Calculated properties

Crystal, Symmetry, System, Theory, Result, measured
Ni18SiSb17, P-62m, -, r²SCAN, volume 16.9 Å³ per atom, -
trigonal YGeTe3, "P-31m, No. 162", -, r²SCAN, density 5.10 g/cm³; energy above competing phases -14 meV/atom; cohesive energy 3.85 eV/atom, -
orthorhombic AgBi2O2(PO4), "Pna2_1, No. 33", -, G0W0 with spin-orbit coupling, calculated band gap 3.90 eV, -
monazite-type SrSeO4, -, -, DD-RSH-CAM with spin-orbit coupling, calculated band gap 8.64 eV, -
trigonal Ga2S3, "P-3m1, No. 164", -, r2SCAN+rVV10, bulk modulus 42 GPa, "Ga2S3 (Cc): bulk modulus = 47 GPa (powder, high-pressure X-ray diffraction)"
Bi4Se5S, Cm, no spin, r2SCAN+rVV10, energy of formation -0.36 eV per atom, -
orthorhombic Ba15EuNi16O32, "Pmm2, No. 25", -, r2SCAN+U, volume 15.6 Å³ per atom, -
(10-2) monoclinic Sc3TeS surface, "P2_1/m, No. 11", -, r²SCAN, surface energy 0.93 J/m², -
monoclinic ZnNi12O6(OH)10F4, "C2/m, No. 12", -, r2SCAN+U, shear modulus 47 GPa; Young's modulus 122 GPa, -
orthorhombic CuHg2InS4, "Pmn2_1, No. 31", -, r²SCAN, net moment 0.00 μB per atom, -
WNi5Cu3, Amm2, -, r²SCAN, density 10.92 g/cm³; energy above competing phases 27 meV/atom; cohesive energy 4.78 eV/atom; states at Fermi level 0.53 per eV per atom, -
(104) tetragonal CaRh2Si2 surface, "I4/mmm, No. 139", -, r²SCAN, surface energy 1.46 J/m², -
ZrCuSi, Pnma, (100) surface, r²SCAN, work function 3.79 eV, -
tetragonal Nb5Ge3, -, -, GGA-PBEsol, density 8.61 g/cm³; energy above competing phases -35 meV/atom; states at Fermi level 0.44 per eV per atom, "density = 8.55 g/cm³ (W5Si3 type, X-ray density)"
tetragonal NbGaAlGe, "I-4m2, No. 119", -, r²SCAN, calculated band gap 0.00 eV, -
hexagonal AlAsO3, "P6_322, No. 182", -, r2SCAN+rVV10, bulk modulus 57 GPa, -